Calculated properties

Cd2SnO4 (Pbam), (010) surface, 15.2 Å film by MACE-MPA-0 (machine-learned potential) => surface energy 0.83 J/m2
hexagonal diamond tin by GGA-PBE => volume 36.8 Å³/atom [experimental value: Sn (I41/amd): volume = 27.06 Å³/atom (298 K, diffraction)]